We ran PET-MAD-S 1.6 (machine-learned potential) on hexagonal KGeAsBr2 (P-6m2, No. 187) (at a pressure of 1.5 GPa) and found that its volume is 30 Å³ per atom.
When HfO2 (Pca21) is calculated with WC (remark: doubtful: it includes the strain energy of another functional's geometry), the E$_{form}$ is -3.6 eV atom⁻¹. As measured, HfO2 (phase not stated) has a formation enthalpy of -266 kcal/mol (298 K).
We ran PBEsol on ordered Mg$_{0.5}$Zn$_{0.5}$O (R$\bar{3}$m) (-0.5% [11$\bar{2}$0] uniaxial strain) and found that its ε$_s$ is 16.
When Li$_4$AsH (I4$_1$/a) is calculated with PET-MAD-S 1.6 (machine-learned potential), the E$_{form}$ is -0.6 eV atom⁻¹.
When Ti$_2$MnPbO$_6$ (P4/mmm) is calculated with r²SCAN, the calculated band gap E$_g$ is 2.2 eV.
We ran WC on Heusler GaMnCo$_2$ and found that its total magnetic moment per atom is 1.0 Bohr magnetons per atom. Measurements on it find a saturation moment per atom of 0.975 μB (L2_1 full Heusler, single crystal, 50 K, vibrating sample magnetometry).
We ran PBE on AlVO$_4$ (aluminium vanadate) (P6$_3$mc) (cell parameters taken from AlPO$_4$) and found that its avg. NN distance r$_{NN}$ is 1.635 Å and its ⟨d⟩ from the V site to its 4 NNs is 1.633 Å.
When trigonal Te (P3221) (-1.6% biaxial strain in the (0001) plane) is calculated with r2SCAN+D3(BJ), the calculated band gap E$_g$ is 0.2 eV. As measured, unstrained Te (P3221) has a band gap of 0.33 eV.
We ran PBEsol on KAgB2H8 (P3m1) and found that its density is 1.926 g cm⁻³, its avg. NN distance r$_{NN}$ is 1.390 Å, its a is 4.416 Å, its lattice constant c is 9.019 Å and its ⟨d⟩ from the K site to its 7 NNs is 2.487 Å.
When Al$_2$Ga$_3$InAs$_6$ (C2) ([001], [010] shear strain component = +1.8%) is calculated with LDA (remark: doubtful: the gap is so narrow that the bands may be inverted), the harmonic average of the effective mass of holes over crystal directions is 0.057 m_0.
We ran PBEsol on hexagonal tungsten(VI) oxide (P6/mmm) and found that its E$_{form}$ is -2.1 eV atom⁻¹. Experiment gives WO3 (monoclinic, P21/c) a formation enthalpy of -842.7 kJ/mol (298 K).
We ran PBE on MgAgZnGe (F-43m) (on the lattice of MgAgZnSn) and found that its D(E) averaged from about 0.2 eV below to about 0.2 eV above E$_F$ is 0.480 states/eV per atom and its mean magnitude of the group velocity on the Fermi surface is 9.699 10⁵ m/s.
When SnZrO$_4$ (Cmmm) is calculated with PBE, the harmonic average of the effective mass of holes over crystal directions is 1.865 m_0.
We ran HSE06@PBE on wurtzite gallium nitride (P6$_3$mc) and found that its calculated smallest direct gap is 3.198 eV. Experimentally, it has a band gap of 3.5 eV (wurtzite).
We ran PBE+D3(BJ) on SnAlCu$_5$Ag (R3m) and found that its D(E) averaged from about 0.2 eV below to about 0.2 eV above E$_F$ is 0.252 states/eV per atom.
We ran PBE+D3(BJ) on InGa3As4 (Cm) (+0.8% biaxial strain in the (100) plane) and found that its volume is 25 Å³ per atom.
When defect pyrochlore W$_2$CsO$_6$ ((001) in-plane biaxial strain of +2%) is calculated with PBEsol, the density is 7.016 g cm⁻³, the avg. NN distance r$_{NN}$ is 2.078 Å, the smallest first-neighbour distance of oxygen is 1.929 Å, the maximum distance from O to its first-shell neighbors is 1.957 Å and the strain perpendicular to the (001) plane is -1.450 %.
When TaNbC2 (P-6) is calculated with PET-OMAD-S (machine-learned potential) (remark: without LO-TO splitting), the highest-frequency Γ mode without LO–TO splitting is 748 1/cm.
When BiNaK$_2$F$_6$ (P4/mmm) is calculated with PBE+D4, the E$_{form}$ is -2.6 eV atom⁻¹.
We ran revTPSS on ordered Al$_2$Te$_{0.5}$Se$_{0.5}$P (Fmm2) (pressurized to 1.5 GPa) and found that its calculated band gap E$_g$ is 0.0 eV.
When fcc nickel (ferromagnetic) is calculated with AM05, the total magnetic moment per atom is 0.6 Bohr magnetons per atom. In the lab, Ni (Fm-3m) shows a saturation moment per atom of 0.606 μB (extrapolated to 0 K).
We ran HSE06@PBE on Si$_2$N$_2$O (disilicon dinitride oxide) (Cmc2$_1$) (+2.4% [100] uniaxial strain) and found that its calculated band gap E$_g$ is 6.4 eV.
When ordered WS$_{1.5}$Se$_{0.5}$ (R3m) is calculated with r²SCAN, the calculated smallest direct gap is 1.586 eV.
When MgNaHBr$_2$ (Pmmm) (pressurized to 1 GPa) is calculated with HSE06@PBE, the calculated band gap E$_g$ is 4.9 eV.